{"compound": "TiCo₂NiSi₅", "space_group": "P3m1", "system": "under uniaxial strain of +1.6% in the [112̄0] direction", "method": "LDA", "calculated band gap E_g [eV]": 0.0}
{"compound": "KScIn₂Br₆", "space_group": "R3", "system": "under an applied pressure of 3 GPa", "method": "GW (G0W0 from PBEsol)", "calculated band gap E_g [eV]": 4.3}
{"compound": "Ge4SSe3", "space_group": "Pm", "system": "-2% uniaxial strain along [010]", "experimental value": "GeS0.25Se0.75 (alloy, Pnma): band gap = 1.27 eV (nanostructure, diffuse reflectance)", "method": "GW (G0W0 from PBE)", "calculated band gap E_g [eV]": 1.1}
{"compound": "PbI₂ (lead iodide)", "space_group": "Pnma", "experimental value": "PbI2 (P-3m1): band gap = 2.3 eV", "method": "HSE06", "calculated band gap E_g [eV]": 3.0}
{"compound": "SnGaSiN₃", "space_group": "Cc", "method": "HSE06", "calculated band gap E_g [eV]": 2.6}
{"compound": "Hf2GeSiO8", "space_group": "I-4", "method": "HSE06", "calculated band gap E_g [eV]": 6.4}
{"compound": "TiRuSb₂O₈", "space_group": "Amm2", "system": "lattice fixed to that of TiRuBi₂O₈", "method": "r²SCAN", "calculated band gap E_g [eV]": 0.0}
{"compound": "GeSe₂ (germanium diselenide)", "space_group": "R3̄m", "experimental value": "GeSe2 (amorphous): optical gap = 2.25 eV", "method": "sX-LDA", "calculated band gap E_g [eV]": 0.0}
{"compound": "MnNF", "space_group": "Pmn2₁", "system": "under an applied pressure of 4 GPa", "method": "LAK", "calculated band gap E_g [eV]": 0.6}
{"compound": "Sc2AlN3", "space_group": "Cmc21", "method": "HSEsol", "calculated band gap E_g [eV]": 1.8}
{"compound": "Pb₂H₃Br", "space_group": "P3̄m1", "method": "HSE06", "calculated band gap E_g [eV]": 0.2}
{"compound": "Sc₃C₂", "space_group": "R3̄m", "system": "under an applied pressure of 5 GPa", "method": "SCAN+rVV10", "calculated band gap E_g [eV]": 0.0}
{"compound": "AlP", "space_group": "F-43m", "system": "on the lattice of AlAs", "experimental value": "unstrained AlP (F-43m): band gap = 2.45 eV (300 K, indirect absorption edge)", "method": "AM05", "calculated band gap E_g [eV]": 1.7}
{"compound": "Ta₇Fe", "space_group": "I4/mmm", "method": "HSE06", "calculated band gap E_g [eV]": 0.0}
{"compound": "SrCaZnS3", "space_group": "Cmcm", "method": "HSE06", "calculated band gap E_g [eV]": 3.5}
{"compound": "C6H8N10O10", "space_group": "P-1", "system": "+1.6% biaxial strain in the (010) plane, other dimensions held", "method": "HSE06+D3", "calculated band gap E_g [eV]": 3.6}
{"compound": "Se₃S", "space_group": "P1", "method": "B1WC", "calculated band gap E_g [eV]": 2.4}
{"compound": "Y₄Ru₄Ga", "space_group": "C2/m", "system": "lattice fixed to that of Y₄Co₄Ga", "method": "HSE06", "remark": "doubtful: it relaxed to a cell whose proportions differ from the given one's by over 8%", "calculated band gap E_g [eV]": 0.0}
{"compound": "Ge₂Si₁₁C", "space_group": "Imm2", "system": "under an applied pressure of 6 GPa", "method": "PBEsol", "calculated band gap E_g [eV]": 0.0}
{"compound": "C20H16Cl4Cu4P4", "space_group": "P-1", "method": "HSE06+D3(BJ)", "calculated band gap E_g [eV]": 2.6}
{"compound": "V4Mo3Ru2", "space_group": "P-3m1", "method": "M06-SX", "calculated band gap E_g [eV]": 0.0}
{"compound": "FeRu₃Al₁₂", "space_group": "Amm2", "method": "HSE06", "calculated band gap E_g [eV]": 0.5}
{"compound": "Sc4ZrTaCo6", "space_group": "I4/mmm", "method": "r²SCAN", "calculated band gap E_g [eV]": 0.0}
{"compound": "B8 barium oxide", "system": "-2.4% (112̄0) biaxial strain, out-of-plane dimension fixed", "experimental value": "unstrained BaO (Fm-3m): band gap = 3.95 eV", "method": "GW (G0W0 from PBEsol)", "calculated band gap E_g [eV]": 3.7}
{"compound": "CdPb₄Se₃Te₂", "space_group": "Cm", "system": "lattice fixed to that of CdHg₄Se₃Te₂", "method": "HSE06", "calculated band gap E_g [eV]": 0.8}
{"compound": "Sc2AsSb", "space_group": "P4/mmm", "system": "P2/m order with 67% unlike pairs", "method": "HSE06", "calculated band gap E_g [eV]": 0.0}
{"compound": "Mg2CdZn2O5", "space_group": "I-4m2", "method": "HSE06", "calculated band gap E_g [eV]": 2.7}
{"compound": "Au2NiSn", "space_group": "R3m", "method": "HISS", "calculated band gap E_g [eV]": 0.0}
{"compound": "Mn₂CoInN", "space_group": "P4/mmm", "system": "+2% (001) biaxial strain, out-of-plane dimension fixed", "method": "PBEsol", "calculated band gap E_g [eV]": 0.0}
{"compound": "MgIn2Se2Te2", "space_group": "C2", "system": "-3.6% biaxial strain in the (001) plane", "method": "DD-r2SCANH", "calculated band gap E_g [eV]": 2.1}
{"compound": "Ag₄Cl₂IBr", "space_group": "Aem2", "method": "HSE06", "calculated band gap E_g [eV]": 2.4}
{"compound": "Cs₂LiYI₆", "space_group": "Fm3̄m", "method": "WC", "calculated band gap E_g [eV]": 2.9}